{"compound": "SnSi2Ge3", "space_group": "P3m1", "system": "-1% uniaxial strain along [0001]", "method": "LDA", "lowest optical phonon at the zone centre (negative if imaginary) [cm⁻¹]": 48.13}
{"compound": "Sn2SSe3", "space_group": "P3m1", "method": "LDA", "elastic constant C33 [GPa]": 31.73, "elastic constant C44 [GPa]": 11.78}
{"compound": "GeO8Si2Zr", "space_group": "Imm2", "method": "r2SCAN", "density [g/cm³]": 5.074, "mean distance to the nearest neighbour [Å]": 1.804, "lattice constant a [Å]": 6.121, "lattice constant b [Å]": 6.402, "lattice constant c [Å]": 5.814, "mean distance from the Zr site to its 6 nearest neighbours [Å]": 2.042}
{"compound": "Cu9Pt2Ti", "space_group": "P4/mmm", "method": "PBEsol", "formation energy [eV/atom]": -0.1}
{"compound": "Li4Fe3CoO8", "space_group": "R-3m", "system": "+0.5% uniaxial strain along [0001]", "method": "PBEsol", "remark": "doubtful", "density of states within about 0.4 eV of the Fermi level [states/eV per atom]": 0.487}
{"compound": "Fe", "space_group": "I4/mmm", "system": "-3% biaxial strain in the (100) plane", "method": "PBE", "remark": "doubtful", "energy relative to the unstrained cell [meV/atom]": 32.65}
{"compound": "dhcp Al", "system": "[1-100]–[11-20] shear strain: +0.75%", "method": "LDA", "density of states within about 0.2 eV of the Fermi level [states/eV per atom]": 0.408, "mean Fermi velocity [10⁵ m/s]": 13.07}
{"compound": "HfSe2", "space_group": "Fm-3m", "measured": "HfSe2 (CdI2-type layered hexagonal, P-3m1): band gap 1.22 eV (single crystal, 300 K, optical absorption)", "method": "PBEsol", "theoretical band gap [eV]": 0.0}
{"compound": "zinc-blende GaSb", "space_group": "F-43m", "measured": "band gap 0.8 eV (80 K, optical absorption edge)", "method": "PBE+D3(BJ)", "remark": "doubtful: the gap is so narrow that the bands may be crossed or inverted", "theoretical smallest direct gap [eV]": 0.049}
{"compound": "W3AlC2", "space_group": "P63/mmc", "system": "-2.4% uniaxial strain along [0001]", "method": "r2SCAN", "theoretical band gap [eV]": 0.0}
{"compound": "PW", "space_group": "P63mc", "measured": "PW (MnP type, Pnma): density 12.06 g/cm³ (direct density measurement)", "method": "PBEsol", "density [g/cm³]": 11.24, "mean distance to the nearest neighbour [Å]": 2.390, "lattice constant a [Å]": 2.998, "lattice constant c [Å]": 8.148, "mean distance from the P site to its 4 nearest neighbours [Å]": 2.399}
{"compound": "ordered Ge0.5Si0.5O2", "space_group": "P21", "system": "ε_biax = -1.2% in the (100) plane", "method": "PBE", "electron effective mass [m_e]": 0.58}
{"compound": "Pb4Se5Sn", "space_group": "I4/mmm", "system": "ε_biax = +1.5% in the (001) plane", "method": "PET-OMat-S (machine-learned potential)", "energy relative to the unstrained cell [meV/atom]": 4.549, "mean in-plane stress, positive in tension [GPa]": 1.589}
{"compound": "ScSi2V", "space_group": "Pmn21", "system": "ε_biax = +1% in the (001) plane", "method": "rSCAN", "theoretical band gap [eV]": 0.0}
{"compound": "MoReS4", "space_group": "Pm", "system": "ε_biax = +2% in the (001) plane", "method": "PBE+D3(BJ)", "longest distance from Mo to its first shell of neighbours [Å]": 2.454, "strain normal to the (001) plane [%]": -1.591}
{"compound": "Gd3Mg2Tl2", "space_group": "P63/mmc", "method": "PBE+U", "lattice constant a [Å]": 9.756, "lattice constant c [Å]": 9.787}
{"compound": "ordered Ge0.25Si0.75", "space_group": "Pmn21", "system": "ε_biax = +1.5% in the (001) plane", "method": "PBEsol", "lowest optical phonon at the zone centre (negative if imaginary) [cm⁻¹]": 97.22}
{"compound": "NaSnNbBiO6", "space_group": "F-43m", "method": "MACE-MPA-0 (machine-learned potential)", "lowest optical phonon at the zone centre (negative if imaginary) [cm⁻¹]": -206.2}
{"compound": "defect chalcopyrite CdIn2Se4", "space_group": "I-4", "system": "+2.4% biaxial strain in the (100) plane", "method": "PET-OMAD-S (machine-learned potential)", "energy relative to the unstrained cell [meV/atom]": 3.597, "mean in-plane stress, positive in tension [GPa]": 0.814}
{"compound": "CuGe3Te4", "space_group": "Cmmm", "method": "CHGNet 0.3.0 (machine-learned potential)", "volume [Å³/atom]": 25}
{"compound": "Bi3SbSe6", "space_group": "R3m", "method": "SevenNet-0+D3(BJ) (machine-learned potential)", "volume [Å³/atom]": 28}
{"compound": "trigonal Te", "space_group": "P3221", "measured": "highest zone-centre phonon 141.2 cm⁻¹ (powder, Raman)", "method": "PBEsol+D3", "remark": "without LO-TO splitting", "highest zone-center phonon [cm-1]": 132}
{"compound": "Mg2SiO4", "space_group": "P-3m1", "system": "started as P-3m1", "measured": "Mg2SiO4 (forsterite, Pnma): formation enthalpy -2173 kJ/mol (298.15 K)", "method": "PBEsol", "formation energy [eV/atom]": -2.9}
{"compound": "Fe13Si2Y3", "space_group": "P6/mmm", "method": "PBE", "largest spin moment on one atom [μB]": 2.250}
{"compound": "tetragonal O3PbTi", "space_group": "P4mm", "method": "r2SCAN0", "theoretical smallest direct gap [eV]": 4.921}
{"compound": "Hf3NbO8", "space_group": "P-4m2", "system": "ε_biax = -1% in the (001) plane", "method": "PBE", "remark": "doubtful", "energy relative to the unstrained cell [meV/atom]": 3.911}
{"compound": "Se4SnW", "space_group": "P3m1", "method": "rev-vdW-DF2", "lattice constant a [Å]": 3.628, "lattice constant c [Å]": 12.42, "density [g/cm³]": 7.250, "mean distance to the nearest neighbour [Å]": 2.641}
{"compound": "NaZn2", "space_group": "Fd-3m", "system": "pressure: 2.5 GPa", "method": "PBE", "theoretical band gap [eV]": 0.0}
{"compound": "As3Ga4N", "space_group": "P-43m", "method": "PBEsol", "remark": "doubtful", "density of states within about 0.2 eV of the Fermi level [states/eV per atom]": 0.091}
{"compound": "CdTe", "system": "under uniaxial strain of +0.5% in the [111] direction", "measured": "unstrained CdTe (F-43m): volume 34.01 Å³/atom (diffraction)", "method": "PBE+D3(BJ)", "volume [Å³/atom]": 35}
{"compound": "BiGeSbTe4", "space_group": "R3m", "method": "MACE-MPA-0 (machine-learned potential)", "formation energy [eV/atom]": 0.0}
{"compound": "PtRu3Si5Ti", "space_group": "P4mm", "method": "optB86b-vdW", "remark": "doubtful: it includes the strain energy of another functional's geometry", "formation energy [eV/atom]": -0.5}